{"formula": "monoclinic ScGaTi4Nb2O16(010) slab", "sg": "P2", "xc": "r²SCAN", "remark": "may be polar", "surface energy γ [J m⁻²]": 1.28}
{"formula": "trigonal zirconium niobium carbide ZrNb2C3", "sg": "P-3m1", "xc": "linear response in r2SCAN", "EPC constant λ": 0.71}
{"formula": "orthorhombic manganese titanium oxide MnTi2O6", "sg": "Pnnm", "xc": "HSE06", "calculated band gap [eV]": 2.63}
{"formula": "monoclinic zinc scandium titanium nitride ZnSc8Ti9N18", "sg": "C2/m", "xc": "r²SCAN", "C* (CIE L*C*h)": 11, "CIE L*": 51, "CIELAB yellow-blue coordinate b*": -8, "lowest plasma energy Ep over electric-field directions [eV]": 4.15, "plasma frequency anisotropy ωp,mid/ωp,max along the principal axes": 0.97, "total solar absorptance of a smooth, flat surface [%]": 50}
{"formula": "triclinic Ti2P4O13S", "sg": "P1", "xc": "r2SCAN+rVV10", "net spin moment [Bohr magnetons per atom]": 0.00}
{"formula": "tetragonal LiSrGa2AlN4", "sg": "P42/m", "xc": "HSE06", "calculated minimum direct band gap [eV]": 3.66, "calculated band gap in the presence of spin-orbit coupling [eV]": 3.65}
{"formula": "rutile GeO2", "case": "temperature: 300, bands: hse06, carriers: electrons, doping: 19", "xc": "AMSET (r2SCAN's bands fitted to HSE06's, without spin-orbit coupling)", "AMSET thermopower at n = 10¹⁹ cm⁻³ and T = 300 K [μV K⁻¹]": -117, "AMSET-calculated power factor (PF) at room temperature, maximised over electron concentration [μW/(cm K²)]": 4.6, "AMSET power factor at room temperature and optimal electron doping along the most favourable axis [μW/(cm K²)]": 5.3, "n-type power factor anisotropy at room temperature (AMSET, best-axis peak over worst-axis value at the same doping)": 1.2, "maximum figure of merit zT under electron doping at room temperature using an assumed lattice thermal conductivity": 0.13}
{"formula": "hexagonal Fe9Ga2Ge3Te8", "sg": "P-6m2", "xc": "r2SCAN+DMFT at 600 K with no U on the anions and a fixed double counting, paramagnetic, from the conductivity under 0.5 eV", "DMFT plasma frequency from the optical conductivity below 0.5 eV [eV]": 2.49}
{"formula": "Sr2(O2)F2", "sg": "C2/m", "xc": "r²SCAN", "formation energy [eV/atom]": -3.15}
{"formula": "BaCa2MgCd5AsP5", "sg": "Cm", "xc": "r²SCAN", "mass density [g/cc]": 4.83, "energy relative to competing phases [meV atom⁻¹]": 22}
{"formula": "cubic Li-Cu-Al compound Li5Cu12Al12", "sg": "I-43m", "case": "start: r²SCAN", "xc": "G0W0 from r2SCAN", "G0W0 electron lifetime at 2 eV [fs]": 10.9, "electron IMFP at 2 eV (G0W0) [nm]": 6.7, "inelastic lifetime τ of 2 eV holes in the G0W0 approximation [fs]": 10.2, "hot-hole inelastic mean free path λh at 2 eV from one-shot GW [nm]": 2.9, "electron IMFP at 5 eV (G0W0) [nm]": 1.6}
{"formula": "monoclinic silver iron platinum oxide AgFePt2O6", "sg": "C2/m", "xc": "r2SCAN+U", "cell volume per atom [A^3/atom]": 14.5}
{"formula": "BaZrTeO6", "sg": "P312", "xc": "PBE0", "calculated minimum direct band gap [eV]": 5.22, "calculated band gap in the presence of spin-orbit coupling [eV]": 5.22, "mass density [g/cc]": 5.16, "energy relative to competing phases [meV atom⁻¹]": 4}
{"formula": "GaAlGe2Si4Te2", "sg": "R-3m", "xc": "HSE06", "calculated minimum direct band gap [eV]": 1.58}
{"formula": "monoclinic Cd2Ge2AsP3", "sg": "Pc", "xc": "G0W0 from r2SCAN", "p-type Fermi surface complexity factor Nv*K* from G0W0": 1.3, "mh* (G0W0, lightest direction) [m₀]": 0.20, "mh* (G0W0, heaviest direction) [m₀]": 1.11, "assured hole Fermi-surface complexity factor Nv*K* at the G₀W₀ level": 1.3, "assured m*_DOS,h (G₀W₀) [m₀]": 0.50}
{"formula": "orthorhombic Au-Cd compound Au2Cd3(001) slab", "sg": "Cmcm", "xc": "r²SCAN", "surface energy γ [J m⁻²]": 0.67}
{"formula": "Sn3GeSe4", "sg": "Pm", "xc": "r2SCAN+rVV10", "shear modulus μ [GPa]": 20, "elastic modulus [GPa]": 49}
{"formula": "Zr3TiNb4O12N4", "sg": "P1", "xc": "HSE06", "calculated minimum direct band gap [eV]": 3.00, "calculated band gap in the presence of spin-orbit coupling [eV]": 2.99, "mass density [g/cc]": 6.11, "energy relative to competing phases [meV atom⁻¹]": 54}
{"formula": "monoclinic SrPbTiSnS6", "sg": "P21/m", "xc": "HSE06", "calculated band gap [eV]": 1.33}
{"formula": "FeSi", "sg": "Pm-3m", "xc": "linear response in r2SCAN", "EPC constant λ": 0.06}
{"formula": "monoclinic lanthanum tantalum oxide LaTaO4", "sg": "P2/c", "xc": "r²SCAN", "cell volume per atom [A^3/atom]": 13.8, "lab value": "LaTaO4 (Cmc21): volume 13.61 Å³/atom (diffraction)"}
{"formula": "monoclinic Na4CaFe3(PO4)4", "sg": "P2/m", "xc": "r2SCAN+U, with HSE06's ε∞", "total (electronic + ionic) dielectric constant": 11.3}
{"formula": "cubic Pd-Bi compound PdBi2", "sg": "Fm-3m", "xc": "r2SCAN+rVV10", "cell volume per atom [A^3/atom]": 25.9, "lab value": "PdBi2 (I4/mmm): volume 24.46 Å³/atom (diffraction)"}
{"formula": "RuCuZn4", "sg": "Amm2", "xc": "r²SCAN", "current spin polarization P (majority minus minority) [%]": 0.00, "minimum plasma energy ħω_p over all directions [eV]": 4.98, "largest plasma energy ħω_p along any direction [eV]": 5.25, "ρλ [10⁻¹⁶ Ω m²]": 11.0, "resistivity × electron MFP, best axis [10⁻¹⁶ Ω m²]": 10.2, "resistivity–mean free path product along the least favorable axis [10⁻¹⁶ Ω m²]": 11.5}